Q: What does WC give for Zn substituting for Li (site 1 of 2) in Li2ZrTeO6 (space group R3) (1 in 8)?
A: The calculated largest energy gap near the Fermi level is 2.675 eV and the calculated ε(lowest unoccupied) − ε(highest occupied) is 0.000 eV.
As measured, undoped Li2ZrTeO6 (R3) has a band gap of 4.06 eV.

Task: estimate the rSCAN result for wurtzite MgO (space group #186).
Answer: calculated largest energy gap near the Fermi level 4.202 eV and calculated ε(lowest unoccupied) − ε(highest occupied) 4.202 eV
Experimentally, MgO (Fm-3m) has a band gap of 7.7 eV (approximate).

Q: What does DFT (PBE) give for In_P⁰ in tetragonal InAlP2 (space group #115) (cell size N_atoms = 32)?
A: The calculated largest energy gap near the Fermi level is 0.315 eV and the calculated ε(lowest unoccupied) − ε(highest occupied) is 0.000 eV.
When In0.5Al0.5P (zincblende random alloy, F-43m) is measured, the smallest direct gap is 2.6 eV (film, low-temperature optical absorption).

Q: What does DFT (PBEsol) give for Vac_O⁰ (site 1 of 4) in monoclinic HfVO4 (space group #4) (cell size N_atoms = 24)?
A: The calculated largest energy gap near the Fermi level is 1.587 eV and the calculated ε(lowest unoccupied) − ε(highest occupied) is 0.000 eV.

Q: What does DFT-LDA give for Sn2GeSeTe2 (space group P3m1)?
A: The calculated largest energy gap near the Fermi level is 0.293 eV and the calculated ε(lowest unoccupied) − ε(highest occupied) is 0.293 eV.

Q: What does BLYP give for F_O (next to 2 Hf) in orthorhombic Ba3HfTi2O9 (space group #35) (1 out of 18)?
A: The calculated largest energy gap near the Fermi level is 2.378 eV and the calculated ε(lowest unoccupied) − ε(highest occupied) is 0.000 eV.

Task: estimate the DFT (PBE) result for a neutral Sn vacancy in rutile SnO2 (space group P42/mnm) (24-atom cell).
Answer: calculated largest energy gap near the Fermi level 1.177 eV and calculated ε(lowest unoccupied) − ε(highest occupied) 0.000 eV
In the lab, undoped SnO2 (tetragonal, P42/mnm) shows a band gap of 3.6 eV.

Task: estimate the DFT (r2SCAN) result for monoclinic Bi2Sb2S3Te3 (space group #8).
Answer: calculated largest energy gap near the Fermi level 0.484 eV and calculated ε(lowest unoccupied) − ε(highest occupied) 0.484 eV

Q: What does DFT (PBE) give for Ca_Ba⁰ in cubic Ba3CaH8 (space group #221) (cell size N_atoms = 48) (remark: doubtful)?
A: The calculated largest energy gap near the Fermi level is 0.501 eV and the calculated ε(lowest unoccupied) − ε(highest occupied) is 0.501 eV.

Task: estimate the optB88-vdW result for Ga2NbSbO8 (space group Cm).
Answer: calculated largest energy gap near the Fermi level 2.252 eV and calculated ε(lowest unoccupied) − ε(highest occupied) 2.252 eV

Q: What does DFT (r2SCAN) give for Fe_Si (site 1 of 2) in tetragonal ScSi2NbO8 (space group #119) (1 out of 6)?
A: The calculated largest energy gap near the Fermi level is 1.119 eV and the calculated ε(lowest unoccupied) − ε(highest occupied) is 0.000 eV.

Task: estimate the PBE0 result for Ga_B⁰ in hexagonal GaBS2 (space group #187) (cell size N_atoms = 32).
Answer: calculated largest energy gap near the Fermi level 2.859 eV and calculated ε(lowest unoccupied) − ε(highest occupied) 2.859 eV